DFT results

With hybrid DFT (HSE06), we obtain for AuF5Mg (P-1) a calculated Eg^dir of 4.52 eV and a calculated band gap with SOC of 4.46 eV.
With hybrid DFT (HSE06), we obtain for Mg2O5W (Cmcm) a calculated Eg^dir of 4.37 eV, a calculated band gap with SOC of 3.98 eV, a calculated density of 5.42 g/cm3 and an energy above the convex hull of competing phases of 55 meV atom⁻¹. As measured, Mg2O5W (monoclinic) has a density of 5.6 g/cm³.
With hybrid DFT (HSE06), we obtain for CdAl4As4S (Imm2) a calculated Eg^dir of 2.47 eV.
Calculations on AsPSiZn (I212121) with HSEsol yield a calculated Eg^dir of 1.77 eV, a calculated band gap with SOC of 1.68 eV, a calculated density of 4.17 g/cm3 and an energy above the convex hull of competing phases of 8 meV atom⁻¹.
With hybrid DFT (HSE06), we obtain for CaSn2P2 (P63/mmc) a calculated Eg^dir of 1.61 eV.
With hybrid DFT (HSE06), we obtain for AsSbTe3 (P21/m) a calculated Eg^dir of 0.55 eV.
Calculations on K2GeH6 (Fm-3m) with hybrid DFT (HSE06) yield a calculated Eg^dir of 2.46 eV.
Calculations on Cu2S3SeSiZn (Cm) with hybrid DFT (HSE06) yield a calculated Eg^dir of 2.28 eV and a calculated band gap with SOC of 2.27 eV.
With hybrid DFT (HSE06), we obtain for AsIn a calculated Eg^dir of 0.43 eV. Experiment gives it a band gap of 0.36 eV.
With hybrid DFT (HSE06), we obtain for FeGd3O6 (Cmc21) a calculated Eg^dir of 4.48 eV.
With hybrid DFT (HSE06), we obtain for HgS5Zn4 (R3m) a calculated Eg^dir of 1.96 eV.
Calculations on Ga3Ge2O14Sr3Ta (P321) with hybrid DFT (HSE06) yield a calculated Eg^dir of 5.45 eV, a calculated band gap with SOC of 5.37 eV, a calculated density of 5.41 g/cm3 and an energy above the convex hull of competing phases of -12 meV atom⁻¹.
Calculations on MgAgAs-type LuNiSb with hybrid DFT (HSE06) yield a calculated Eg^dir of 1.47 eV.
Calculations on Ba2SeO5 (I4mm) with HSE06+D3 yield a calculated Eg^dir of 4.03 eV, a calculated band gap with SOC of 4.03 eV, a calculated density of 5.46 g/cm3 and an energy above the convex hull of competing phases of 47 meV atom⁻¹.
Calculations on Ag2AlInS2Se2 (C2) with hybrid DFT (HSE06) yield a calculated Eg^dir of 1.95 eV and a calculated band gap with SOC of 1.92 eV.
With hybrid DFT (HSE06), we obtain for O7P4S (P-1) a calculated Eg^dir of 5.31 eV.
With hybrid DFT (HSE06), we obtain for Ac6IrO12 (R-3) a calculated Eg^dir of 2.31 eV and a calculated band gap with SOC of 2.02 eV.
With DFT (r2SCAN), we obtain for InS2Tl-III (P63/mmc) a calculated Eg^dir of 1.72 eV and a calculated band gap with SOC of 0.54 eV. Experiment gives InS2Tl (layered, C2/c) a smallest direct gap of 2.58 eV (10 K, absorption and reflection spectroscopy). Experiment gives InS2Tl (monoclinic layered, C2/c) a band gap of 2.23 eV (300 K, optical measurements).
With hybrid DFT (HSE06), we obtain for Mg3Hg2Se5 (I-4m2) a calculated Eg^dir of 1.41 eV and a calculated band gap with SOC of 1.31 eV.
Calculations on CdCu2S3SeSi (Cm) with r2SCANh yield a calculated Eg^dir of 1.97 eV, a calculated band gap with SOC of 1.96 eV, a calculated density of 4.62 g/cm3 and an energy above the convex hull of competing phases of 7 meV atom⁻¹.
Calculations on GeSi3Te4 (R3m) with hybrid DFT (HSE06) yield a calculated Eg^dir of 0.31 eV.
With hybrid DFT (HSE06), we obtain for Bi2Sb2Te3Se3 (R3m) a calculated Eg^dir of 0.54 eV.
With hybrid DFT (HSE06), we obtain for Ba2CdSe3 (Pnma) a calculated Eg^dir of 2.59 eV.
With vdW-DF-cx, we obtain for Bi2OTe2 (P4/nmm) a calculated Eg^dir of 0.68 eV.
With hybrid DFT (HSE06), we obtain for CuGeAsTe (Pca21) a calculated Eg^dir of 0.39 eV, a calculated density of 5.75 g/cm3 and an energy above the convex hull of competing phases of 12 meV atom⁻¹.
Calculations on Ba3PSb2 (P-62m) with hybrid DFT (HSE06) yield a calculated Eg^dir of 1.30 eV, a calculated density of 4.79 g/cm3 and an energy above the convex hull of competing phases of 16 meV atom⁻¹.
With hybrid DFT (HSE06), we obtain for Be2MgP2 (P-3m1) a calculated Eg^dir of 3.51 eV.
Calculations on GeInSe (R-3m) with hybrid DFT (HSE06) yield a calculated Eg^dir of 0.75 eV and a calculated band gap with SOC of 0.72 eV.
With hybrid DFT (HSE06), we obtain for ClO4Sc3 (Cmcm) a calculated Eg^dir of 6.27 eV.
With hybrid DFT (HSE06), we obtain for Bi3SbTe6 (P21/m) a calculated Eg^dir of 1.01 eV.
Calculations on GaLi4O6Sb (C2) with DFT (r2SCAN) yield a calculated Eg^dir of 4.64 eV.
Calculations on As4K2SiZn3 (C222) with hybrid DFT (HSE06) yield a calculated Eg^dir of 0.97 eV.